DFT results

## In2Au3Sb5 (R3m)
MACE-MPA-0 (machine-learned potential) results
remark: without LO-TO splitting
highest-frequency Γ mode without LO–TO splitting: 152 cm-1

## InZnZr2 (Pmmm)
GAM results
D(E) averaged from about 0.2 eV below to about 0.2 eV above EF: 0.834 states/eV per atom
Fermi velocity averaged over the Fermi surface: 2.921 10⁵ m/s
intraband plasma frequency ωp (isotropic average): 3.573 eV
mean ρ0 × λ over crystal directions: 14.08 10⁻¹⁶ Ω m²

## Zn2BiSbO6 (R-3)
PBEsol results
volume: 13.2 Å3/atom

## NiNb (P4/mmm)
PBEsol results
C13: 160.8 GPa
C33: 320.1 GPa
C44: 115.2 GPa
intraband plasma frequency ωp (isotropic average): 6.692 eV
basal-plane Drude plasma energy ħω_p: 6.780 eV
ωp ∥ c: 6.513 eV

## LuSi2NbO8 (I-4m2)
LDA results
electron effective mass: 1.97 m_0

## Cu2SrSiS4 (I-42m), (001) biaxial strain, ε = +2.4%
r2SCAN results
volume: 19.9 Å3/atom

## K3SbSe3 (R3m)
r2SCAN results
hole conductivity effective mass (directional harmonic mean): 1.103 m_0

## Ni2Si (Fm-3m)
r2SCAN results
volume: 12.1 Å3/atom
experiment: Ni2Si (P63/mmc): volume 10.51 Å³/atom (diffraction)

## Ga3SbN2 (Cmc21)
HSE06 results
theoretical Eg^dir: 2.026 eV

## RbSbTe2 (R-3m)
HSE06 results
heat of formation: -0.56 eV/atom

## Cs2MoOF5 (I4mm), -1.2% biaxial strain in the (001) plane
HSE06 results
remark: without LO-TO splitting
highest-frequency Γ mode without LO–TO splitting: 988 cm-1

## CuZn3 (P63/mmc)
HSE06 results
volume: 13.7 Å3/atom

## Zn2BeSe3 (Imm2)
PBEsol results
ε(0): 9.5

## YLiS2 (I41/amd)
LDA results
volume: 19.2 Å3/atom

## Zn2Cd3SeSTe3 (Cm)
optB88-vdW results
remark: doubtful: it includes the strain energy of another functional's geometry
heat of formation: -0.49 eV/atom

## EuAg2Si2 (I4/mmm)
optPBE-vdW results
remark: without LO-TO splitting
highest-frequency Γ mode without LO–TO splitting: 427 cm-1